formula; symmetry; system; functional; remark; result; experimental value
Fe6Co4NiPt; #12; -; PET-OMat-S (machine-learned potential); doubtful: the cell and its end members may not have kept one structure; ΔH_mix relative to Fe3Co2Ni (Cmmm) and Fe3Co2Pt (Cmmm) 4.810 meV/atom; -
rock-salt lead selenide; #225; -; DFT-PBEsol; -; volume per atom 28.4 Å3/atom; volume 28.45 Å³/atom (120 K, diffraction)
LiI3O8; P-4; -; SevenNet-0 (machine-learned potential); -; "G_VRH 8.78 GPa; Young's modulus E in the Hill approximation 22.81 GPa; C11 29.16 GPa; C12 17.85 GPa; C13 11.00 GPa; C33 31.83 GPa"; -
TaSiC2; P63mc; V substituting for Ta, 1 in 8; DFT-PBE; -; density of states within about 0.4 eV of the Fermi energy 0.364 states/eV per atom; -
(110) zinc-blende titanium carbide surface; #216; 5.0 Å thick layer; DFT-r2SCAN; doubtful: the k-points may have missed a band edge, or a crossing of bands; electron affinity 3.41 eV; -
InCo; Pm-3m; (110) surface, 13.0 Å film; DFT-PBEsol; doubtful; "density of states within about 0.2 eV of the Fermi energy 0.825 states/eV per atom; spin polarisation of the electronic states near the Fermi level -8.47 %"; -
SrSc2HfGe2; #107; neutral missing Ge atom (9-fold site), relative to the pure elements, supercell of 30 atoms; DFT-PBE; -; E_form 2.48 eV; -
(010) Cd2Hg3ZnTe6 surface; #8; 20.2 Å thick layer; DFT (LDA); -; ionization potential (IP) 5.10 eV; -
LaScSi2O7; C2; neutral O vacancy (site 2 of 4), 33-atom cell, from the pure elements; DFT-PBE; -; E_form 5.74 eV; -
(010) MgCdZn2O4 surface; #38; 12.0 Å thick layer; r2SCAN+rVV10; -; E_vac − EF 5.45 eV; -
SrB6 (strontium hexaboride); #221; (110) facet, 8.8 Å thick layer; DFT-PBEsol; -; specific surface energy 3.05 J m⁻²; -
Mo3TlTe3; P63/m; -; DFT (LDA); -; calculated electronic band gap 0.00 eV; -
TaMoSe2S2; -; two-dimensional crystal; r2SCAN+rVV10; -; "density of states within about 0.4 eV of the Fermi energy 0.466 states/eV per atom; ΔE_mix vs. isostructural 2D TaMoSe4 and 2D TaMoS4 -3.980 meV/atom"; -
MnFeCo; Fmm2; (100) surface, 4.1 Å film; DFT-PBEsol; doubtful; "density of states within about 0.2 eV of the Fermi energy 1.384 states/eV per atom; spin polarisation of the electronic states near the Fermi level -35.48 %; highest spin moment of any atom 3.487 Bohr magnetons"; -
α-Sn; Fd-3m; (001) surface, 11.6 Å film, hydrogen-capped; DFT-PBE; -; ionization potential (IP) 4.83 eV; -
CoC2N2S2; #12; two-dimensional crystal, thickness 1 layer; DFT (LDA); -; E_vac − EF 4.83 eV; -
W2Re2S4Te3Se; #6; -; DFT-PBE; -; net magnetic moment μ 0.00 μB/atom; -
Rb2SnO2; P212121; neutral O vacancy (4-fold site), 40-atom cell, from the pure elements; DFT-r2SCAN; -; E_form 4.07 eV; -
(0001) InGaO3 surface; #148; 9.4 Å thick layer; HSE06@PBE; -; ionization potential (IP) 7.68 eV; -
(110) PtNiCuAl3 surface; #99; 8.4 Å thick layer; DFT (LDA); -; E_vac − EF 4.91 eV; -
InGaAl2Sb4; #1; Mg on the In site, substitution level 1/4; MACE-MPA-0 (machine-learned potential); -; ΔE_sub -0.23 eV; -
CsRbNaScF6; #216; neutral Cs-on-Rb antisite defect, cell size N_atoms = 40; DFT-PBEsol; -; "average displacement of first-nearest-neighbor atoms away from the defect site 0.036 Å; maximum displacement of a host atom from its unrelaxed position 0.037 Å"; -
La3Al2GaO9; #164; neutral missing La atom (site 1 of 2), relative to the pure elements, supercell of 45 atoms; DFT-PBE; -; E_form 11.41 eV; -
(110) Hf2CN surface; #123; 4.5 Å thick layer; DFT-PBE; -; E_vac − EF 2.53 eV; -